Calculated properties

crystal	symmetry	system	theory	result	experimental value
dicalcium nitride	R3̄m	under 3 GPa	PBEsol	density of states within about 0.2 eV of the Fermi level 0.298 states/eV per atom; mean Fermi velocity 4.634 10⁵ m/s; Drude plasma energy (mean over directions) 2.755 eV; Drude plasma energy (in the basal plane) 3.285 eV; Drude plasma energy (along c) 1.088 eV; resistivity times mean free path, ρλ (mean over directions) 30.18 10⁻¹⁶ Ω m²	Ca2N (R-3m) at ambient pressure: plasma energy = 2.78 eV (Drude-Lorentz fit to reflectivity)
NbAlN₂	P3̄m1	+2.4% equibiaxial strain in (0001)	MACE-MPA-0 (machine-learned potential)	lowest optical phonon at the zone centre (negative if imaginary) 134.6 cm⁻¹	-
CsNaMnF₆	F4̄3m	-	PBEsol+U	largest spin moment on one atom 2.520 μB	-
Ga₅AlN₄P₂	Cm	-	PET-OMat-S (machine-learned potential)	volume 14 Å³/atom	-